Computed values

Calculations on Mo2TcSi (space group P42/mmc) with r2SCAN+rVV10 yield an atomic volume of 14.2 Å^3/atom.
Calculations on CsY$_{21}$B$_{28}$Cl$_{14}$ (space group P$\bar{3}$, no. 147) with r2SCAN+rVV10 yield an atomic volume of 18.4 Å^3/atom.
With r2SCAN+rVV10, we obtain for Sr$_3$BiO (space group Pm$\bar{3}$m, no. 221) a theoretical electronic band gap of 0.00 eV.
Calculations on RbTa$_{16}$Si$_4$Te$_{16}$ (space group P4/m, no. 83) with r2SCAN+rVV10 yield a net magnetization of 0.00 μB/atom.
Calculations on YBiO$_4$ (space group P2/c, no. 13) with r2SCAN yield an atomic volume of 13.2 Å^3/atom.
Calculations on BaSnGe (space group P3m1, no. 156) with r2SCAN yield a net magnetization of 0.00 μB/atom.
With HSE06, we obtain for ordered ZnTe$_{0.8}$S$_{0.2}$ (space group Imm2, no. 44) a theoretical electronic band gap of 1.97 eV.
Calculations on Ca16La7Sb8AsO48 (space group P1) with r2SCANh yield a high-frequency dielectric constant of 3.65, a min. optical phonon freq. (Γ point) of 35 cm^-1 and a max. Gamma-point phonon frequency (incl. LO/TO splitting) of 743 cm^-1.
With r2SCAN, we obtain for Ta$_6$In$_3$C$_4$ (space group R3m, no. 160) a net magnetization of 0.00 μB/atom.
Calculations on BiAsO$_3$ (space group Pnma, no. 62) with r2SCAN+rVV10 yield a net magnetization of 0.00 μB/atom.
With HSE06, we obtain for B3 aluminium antimonide a theoretical minimum direct band gap of 2.31 eV and a theoretical band gap in the presence of spin-orbit coupling of 1.54 eV. In experiments on it, the smallest direct gap is 2.15 eV and the band gap is 1.58 eV (indirect).
With r2SCAN, we obtain for Ba8Ti4O15(O2) (space group P1) a ρ$_{calc}$ of 5.17 g/cm³, an energy relative to competing phases of 23 meV/atom and a cohesion energy of 6.03 eV per atom.
Calculations on the (001) surface plane of Nb$_7$Ir$_{22}$Zn$_7$ (space group C2/m, no. 12) with r2SCAN yield a r²SCAN ΔE$_{ads}$(H) of 0.14 eV.
With r2SCAN, we obtain for La$_2$Cu$_6$Ti$_7$TaO$_{24}$ (space group R$\bar{3}$, no. 148) a ρ$_{calc}$ of 6.14 g/cm³, an energy relative to competing phases of 51 meV/atom, a cohesion energy of 6.16 eV per atom and an electronic density of states at the Fermi level N(E$_F$) of 0.35 per eV per atom.
With r2SCAN, we obtain for the (001) surface plane of AcAsS (space group C2/m, no. 12) a surface energy of 0.56 J/m².
Calculations on KTl$_3$Cl$_4$ (space group Im$\bar{3}$m, no. 229) with r2SCAN+rVV10 yield a formation energy per atom of -1.47 eV per atom.
With a fit to the RPA's screening (on r2SCAN's bands), we obtain for TlIn$_2$F$_7$ (space group C2/m, no. 12) a screening wave vector of 1.36 Å⁻¹.
Calculations on the (112) surface of MgRhSn2 (space group Cmcm) with r2SCAN yield a surface energy of 0.82 J/m².
With r2SCAN, we obtain for RbHfAsS (space group P2$_1$/c, no. 14) a shear modulus G of 34 GPa and a Young's modulus E of 83 GPa.
With r2SCAN+rVV10, we obtain for Sr$_2$NiBON (space group P4/nmm, no. 129) a formation energy per atom of -1.59 eV per atom.
With r2SCAN, we obtain for Ra$_9$Pd$_6$O$_2$ (space group R$\bar{3}$, no. 148) a shear modulus G of 12 GPa and a Young's modulus E of 31 GPa.
Calculations on ZrNTe (space group R-3m) with r2SCAN yield a formation energy per atom of -1.33 eV per atom.
With PBEsol, we obtain for TiTaW$_2$C$_4$ (space group R$\bar{3}$m, no. 166) an atomic volume of 10.4 Å^3/atom.
Calculations on AlTiPN$_4$ (space group R3, no. 146) with HSE06 yield a formation energy per atom of -1.11 eV per atom.
Calculations on ScHfW3C5 (space group P3m1) with r2SCAN yield a ρ$_{calc}$ of 12.63 g/cm³, an energy relative to competing phases of 29 meV/atom, a cohesion energy of 7.69 eV per atom and an electronic density of states at the Fermi level N(E$_F$) of 0.36 per eV per atom.
With HSE06, we obtain for barium aluminum tantalate (space group Fm$\bar{3}$m, no. 225) a theoretical electronic band gap of 5.17 eV.
With the study of a defect (r2SCAN, against HSE06's band edges), we obtain for the point defect Zn$_{\mathrm{As}}$ in TaAsO$_4$ (space group I$\bar{4}$, no. 82) a mid-gap defect formation energy in the most favourable chemical-potential limit of 1.97 eV.
With r2SCAN, we obtain for Y2RuIr (space group Fm-3m) a shear modulus G of 59 GPa and a Young's modulus E of 154 GPa.
Calculations on CsHf$_4$Ti$_2$Si$_{10}$Te$_2$ (space group Pmm2, no. 25) with r2SCAN+rVV10 yield a ρ$_{calc}$ of 7.02 g/cm³, a cohesion energy of 5.44 eV per atom and an electronic density of states at the Fermi level N(E$_F$) of 0.26 per eV per atom.
With PBEsol, we obtain for Zr$_3$NiPt$_2$In$_2$Te (space group Imm2, no. 44) an atomic volume of 20.5 Å^3/atom.
With r2SCANh, we obtain for TiTa$_2$Sb(PO$_4$)$_6$ (space group R3, no. 146) a net magnetization of 0.00 μB/atom.
With r2SCAN, we obtain for carborundum (space group P3m1, no. 156) an atomic volume of 10.5 Å^3/atom. Experimentally, SiC (R3m) has a volume of 10.36 Å³/atom (diffraction).